DFT results

| Crystal | Symmetry | System | Functional | Remark | Result | experimental value |
|---|---|---|---|---|---|---|
| Li$_3$Au | No. 225 | -1.5% axial strain in the [001] direction | SCAN | - | electronic density of states near the Fermi level (within about 0.2 eV) 0.292 states/eV per atom; average v$_F$ 7.861 10⁵ m/s; E(ε) − E(0) 0.128 meV atom⁻¹; σ (uniaxial, tension positive) -0.109 GPa | - |
| chalcopyrite CuGaSe$_2$ | - | - | PET-OMAD-S (machine-learned potential) | - | bulk elastic modulus 67 GPa | bulk modulus 71 GPa (chalcopyrite) |
| omega-Ti | - | under 4 GPa | GGA-PBEsol | - | relative volume change -3.113 % | - |
| zincblende CdS | - | - | r²SCAN+D4 | - | relative energy vs. the wurtzite polymorph 2.28 meV atom⁻¹ | - |
| B$_2$NAs | No. 115 | - | GGA-PBEsol | - | Voigt–Reuss–Hill shear modulus 174.2 GPa; VRH-averaged elastic modulus E 407.7 GPa; elastic constant C$_{11}$ 438.5 GPa; elastic constant C$_{12}$ 54.27 GPa; elastic constant C$_{13}$ 106.5 GPa; elastic constant C$_{33}$ 445.6 GPa | - |
| epsilon-TiH$_2$ | No. 139 | - | rSCAN | doubtful: it includes the strain energy of another functional's geometry | energy relative to the fluorite phase -3.99 meV atom⁻¹ | - |
| nickeline (NiAs) | No. 194 | under biaxial strain of +2% in the (0001) plane, other dimensions fixed | r²SCAN | doubtful | average v$_F$ 5.500 10⁵ m/s | - |
| TiP-type ZrAs | No. 194 | - | WC | - | electronic density of states near the Fermi level (within about 0.2 eV) 0.305 states/eV per atom | - |
| TiW$_3$ | No. 65 | - | GGA-PBEsol | - | electron-phonon resistivity at 300 K 9 μΩ cm | - |
| zinc-blende AlAs | F-43m | +0.75% uniaxial strain along [111] | GGA-PBEsol | - | V/N 23 Å³/atom | unstrained AlAs (F-43m): volume 22.67 Å³/atom (diffraction) |
| TiZr2NbN4 | P-6m2 | - | r²SCAN | - | formation energy per atom -1.7 eV per atom | - |
| hcp Sc | - | - | PET-OMAD-S (machine-learned potential) | - | elastic constant C$_{44}$ 25.98 GPa; ν$_{VRH}$ 0.278; longitudinal sound velocity v$_l$ (polycrystalline) 5.095 km s⁻¹; transverse sound velocity v$_t$ of the polycrystalline aggregate 2.826 km s⁻¹; Debye temperature (elastic) 326.6 K | C44 27.7 GPa (α, hcp, 300 K), Poisson's ratio 0.28 (α), longitudinal speed of sound 5.57 km/s, transverse speed of sound 3.07 km/s, Debye temperature 345.3 K (α, 0 K, calorimetric) |
| HgZn2S3 | P3m1 | - | GGA-PBEsol | - | theoretical bandgap 0.7 eV | - |
| Ba$_3$Li | No. 225 | - | GGA-PBEsol | - | bulk elastic modulus 6 GPa | - |
| CuAu-ordered GaAlAs2 | P-4m2 | - | LDA | - | V/N 22 Å³/atom | - |
| CuPt-type InGaP$_2$ | - | - | GGA-PBEsol | - | bulk elastic modulus 74 GPa | - |
| Re3Ga | Pm-3n | - | GGA-PBEsol | - | V/N 14 Å³/atom | - |
| cubic NbC | - | (001) biaxial strain, ε = +0.8% | GGA-PBEsol | - | calculated density 7.809 g/cm³; avg. NN distance r$_{NN}$ 2.218 angstrom; smallest first-neighbour distance of niobium 2.218 angstrom; d$_{max}$ from Nb to its first coordination shell 2.243 angstrom; lattice strain perpendicular to the (001) planes -0.328 % | unstrained NbC (face-centred cubic, Fm-3m): density 7.85 g/cm³ (theoretical density) |
| 2H delafossite CuInO$_2$ | - | - | GW (G0W0 from PBE) | - | theoretical bandgap 1.5 eV | - |
| RbBiS$_2$ | No. 166 | - | revPBE | - | directionally averaged hole effective mass (harmonic mean) 0.861 m_e | - |
| antifluorite Li$_2$O | - | (001) biaxial strain, ε = -3% | GW (G0W0 from PBEsol) | - | theoretical min. direct gap 8.360 eV | - |
| AlB2-type NbB2 | P6/mmm | at 2 GPa | rev-vdW-DF2 | - | V/N 9 Å³/atom | - |
| wurtzite GaN | P63mc | at 8 GPa | GGA-PBEsol | - | wavenumber of the lowest-lying optical phonon at the Brillouin zone centre (negative if imaginary) 134.2 cm-1; mean κ$_{lat}$ (T = 300 K) 276.6 W/(m·K); phonon thermal conductivity κ$_{ph}$ in the plane normal to c at 300 K 279.7 W/(m·K); c-axis component of the lattice thermal conductivity tensor at 300 K 270.5 W/(m·K); isotropic average of the lattice thermal conductivity tensor at 300 K in the absence of isotopic disorder 370.9 W/(m·K) | GaN (P63mc): thermal conductivity 200 W/(m K) (single crystal, 1e+18 carriers per cm³, in the basal plane, 298 K, n-type, laser flash); GaN (P63mc) at ambient pressure: thermal conductivity 230 W/(m K) (295 K), thermal conductivity 200 W/(m K) (along c) |
| GaAlN$_2$ | No. 156 | (0001) biaxial strain, ε = +3% | rSCAN | - | V/N 12 Å³/atom | - |